Computed values

Calculations on tetragonal bismuth niobate (BiNbO4) (I4_1/amd, No. 141) with GGA-PBEsol yield a single-crystal elastic constant C13 of 86.38 GPa, a single-crystal elastic constant C33 of 239.6 GPa, a single-crystal elastic constant C44 of 25.79 GPa, a ν (Hill average) of 0.373, a speed of sound (longitudinal, polycrystalline) of 5.069 km s⁻¹ and a S-wave velocity of the polycrystalline material of 2.281 km s⁻¹.

With HSE, we obtain for trigonal Bi2BaS6 (P-31m, No. 162) (remark: doubtful: it includes the strain energy of another functional's geometry) an enthalpy of formation of -0.32 eV per atom.

With r2SCAN+D4, we obtain for cubic tetrachlorosilane (SiCl4) (I-43m, No. 217) a cell volume per atom of 33.2 A^3/atom.

With r2SCAN+SOC, we obtain for tetragonal Ga2CaSb (P4/mmm, No. 123) a N(E) within ~0.2 eV of E_F of 0.392 states/eV per atom.

Calculations on Pt10NiPd (Cm) with GGA-PBEsol yield a cell volume per atom of 14.8 A^3/atom.

Calculations on triclinic PdTe6Br2 (P-1, No. 2) with rev-vdW-DF2 yield a bulk modulus B of 30 GPa.

With r2SCAN+D3(BJ), we obtain for orthorhombic antimony(III) fluoride (SbF3) (Ama2, No. 40) (remark: doubtful: two programs disagree under rev-vdW-DF2) a cell volume per atom of 15.3 A^3/atom. When SbF3 (Ama2) is measured, the volume is 16.76 Å³/atom (diffraction).

Calculations on monoclinic HfIn2Br2I4 (C2/m, No. 12) with HSE yield a cell volume per atom of 40.1 A^3/atom.

With HSE, we obtain for hexagonal Ni2Ru3Ba (P6/mmm, No. 191) an enthalpy of formation of 0.48 eV per atom.

Calculations on trigonal Al5Ni4Co (P3m1, No. 156) with EAM (force field) yield a cell volume per atom of 12.6 A^3/atom.

Calculations on rhombohedral FeAlAu2O4 (R-3m, No. 166) with HSE (remark: doubtful) yield a calculated E_g of 0.98 eV.

Calculations on tetragonal Sc5PSe4 (I4/m, No. 87) (pressure: 4 GPa) with GGA-PBEsol yield a cell volume per atom of 18.7 A^3/atom.

Calculations on orthorhombic Au3Ni4Co (Cmmm, No. 65) with PET-OMat-S (machine-learned potential) yield an enthalpy of formation of 0.12 eV per atom.

Calculations on Hg2NI (P63/mmc) with GGA-PBEsol (remark: doubtful) yield a mean high-frequency relative permittivity of 6.669 and a static refractive index n(0) averaged over directions of 2.583.

With HSE, we obtain for Ta2O5 (C2/m) (remark: doubtful: a label or description may not fit the structure that was computed) a calculated lowest direct bandgap of 4.758 eV. As measured, Ta2O5 (Amm2) has a band gap of 4.0 eV (powder, diffuse reflectance).

Calculations on rhombohedral calcium indium sulfide (CaIn2S4) (R3m, No. 160) with rev-vdW-DF2 yield an enthalpy of formation of -0.96 eV per atom.

With GGA-PBEsol, we obtain for Tl2VSCl5 (I4mm) (on the lattice of Tl2TaSCl5) an orientationally averaged effective hole mass (harmonic average) of 0.702 m_0.

Calculations on triclinic GaAl5N5As (P1, No. 1) with HSE yield a distance from nitrogen to the furthest atom in its first coordination sphere of 2.040 Å.

Calculations on trigonal Nb2FeBa3O9 (P-3m1, No. 164) with PET-OMat-S (machine-learned potential) yield a min. optical phonon freq. at Γ (imag. as negative) of 90.24 cm⁻¹.

With r²SCAN, we obtain for InSnO3 (P-31m) an absorption edge at α = 10 μm⁻¹ of 3.145 eV, a R at 589 nm of 14.29 %, an optical constant n at 589 nm of 2.193, an optical constant n at 193 nm of 1.616 and a 193 nm extinction coefficient of 0.719.

With GGA-PBEsol, we obtain for orthorhombic Pd2Nb (Immm, No. 71) (under uniaxial strain of +1% in the [100] direction) a cell volume per atom of 15.3 A^3/atom.

Calculations on monoclinic C8H8BrNO2 (P2_1, No. 4) (pressure: 2 GPa) with HSE06+D3(BJ) yield a calculated E_g of 3.31 eV.

With HSE, we obtain for alpha-UH2O4 ((100) biaxial strain, ε_∥ = +3%, ε_⊥ = 0) an electron effective mass m* of 4.41 m_0.

With HSE06+D3, we obtain for monoclinic C12H14N4O2 (P2_1/c, No. 14) (remark: doubtful) an orientationally averaged effective hole mass (harmonic average) of 6.381 m_0.